Simulation summary

When ZrSnS2Se2 (Cc, No. 9) is calculated with DFT (PBEsol), the V/N is 24 Å³ per atom.
We ran DFT (r2SCAN) on YScAu2Cd2 (P4/mmm) (1 + 1 superlattice) and found that its V/N is 21 Å³ per atom.
We ran PET-OMat-S+D3(BJ) (machine-learned potential) on Cs2AuCuTe2 (C2/m) and found that its V/N is 42 Å³ per atom.
When LaTaO4 (P2/c, No. 13) is calculated with DFT (PBEsol), the V/N is 14 Å³ per atom. Experiment gives LaTaO4 (Cmc21) a volume of 13.61 Å³/atom (diffraction).
We ran DFT (r2SCAN) on SrLu2H8 (P4/mmm, No. 123) and found that its V/N is 14 Å³ per atom.
When RuCo (Pmma, No. 51) is calculated with DFT (PBEsol), the V/N is 12 Å³ per atom.
We ran DFT (r2SCAN) on AgGaSe2 (P-4m2) and found that its V/N is 25 Å³ per atom. As measured, AgGaSe2 (I-42d) has a volume of 24.26 Å³/atom (diffraction).
We ran PET-OMAD-S (machine-learned potential) on Al2SeS (Cmme, No. 67) (m/n superlattice, m = 2, n = 2) and found that its V/N is 18 Å³ per atom.
When HfO2 (Pmn21) is calculated with PBEsol+SOC, the V/N is 11 Å³ per atom. When HfO2 (P21/c) is measured, the volume is 11.53 Å³/atom (diffraction).
When Au2Ga (I4/mmm, No. 139) is calculated with DFT (PBEsol), the V/N is 17 Å³ per atom. In the lab, Au2Ga (Cmc21) shows a volume of 16.81 Å³/atom (diffraction).
When SnAu (P6/mmm, No. 191) (m/n superlattice, m = 4, n = 4) is calculated with PET-OMat-S (machine-learned potential), the V/N is 24 Å³ per atom. Measurements on SnAu (P63/mmc) find a volume of 22.35 Å³/atom (diffraction).
When MoPt2-type VPt2 (Immm) is calculated with HSEsol+SOC, the V/N is 14 Å³ per atom. In the lab, VPt2 (Immm) shows a volume of 14.39 Å³/atom (diffraction).
We ran PET-OMAD-S (machine-learned potential) on Hf2CuPd (P21/m, No. 11) (m/n superlattice, m = 2, n = 2) and found that its V/N is 17 Å³ per atom.
We ran r2SCAN+SOC on Hf2Ti2In2AlGa (Pmm2, No. 25) (m/n superlattice, m = 1, n = 1) and found that its V/N is 19 Å³ per atom.
We ran DFT (r2SCAN) on YZn2AlGa (P4/nmm, No. 129) (m/n superlattice, m = 1, n = 1) and found that its V/N is 18 Å³ per atom.
When delafossite CuAlO2 (R-3m, No. 166) is calculated with DFT (r2SCAN), the V/N is 10 Å³ per atom. Measurements on it find a volume of 10.04 Å³/atom (diffraction).